* ordered Hf2.5Ti0.5CN2 (space group C2/m): rSCAN DOS within ~0.4 eV of EF 0.272 states/eV per atom
* Mo5Ge3C (space group P63/mcm), Pb on the Mo site (8-fold site), site fraction 1/20: r²SCAN DOS within ~0.4 eV of EF 0.688 states/eV per atom
* CaZrNi2Sb2 (space group R3m), (11-20) surface, 8.7 Å film: HSE06 computed smallest direct gap 0.754 eV
* Zr2CrTi3 (space group P63/mmc): PET-OMat-S (machine-learned potential) ΔEf 0.08 eV per atom
* Zn2Mo3O8 (space group P63mc), Sn substituting for Mo, 1 in 6: HSE06 (remark: doubtful: this method may have relaxed the cell to another structure than the given one) computed maximum gap around the Fermi energy 1.359 eV, computed E_LUMO − E_HOMO 1.359 eV; vs lab value: undoped Zn2Mo3O8 (polar hexagonal A2Mo3O8 (kamiokite type), P63mc): band gap 1.75 eV (single crystal, optical transmittance)
* K2PtSb2 (space group Cmcm): GGA-PBEsol (remark: doubtful) hole effective mass (harmonic mean over directions) 1.692 m_0
* HfRhPtIn (space group I-4m2), (100) face, 8.4 Å thick: r2SCAN+SOC (remark: doubtful: it includes the strain energy of another functional's geometry) surface energy 1.75 J/m²
* ordered HfS1.5Te0.5 (space group C2/m), 2D form, number of layers: 4: r2SCAN+D3(BJ) ionization potential 5.17 eV